Experimentally, Cr2(SO4)3 (R-3) has a = 8.124, c = 21.944 Å (diffraction). We ran PBE+D3 on Cr2(SO4)3 [R-3] (remark: D3 may have made this false) and found that its lattice parameter along the a axis is 8.239 Å and its c-axis length is 22.275 Å.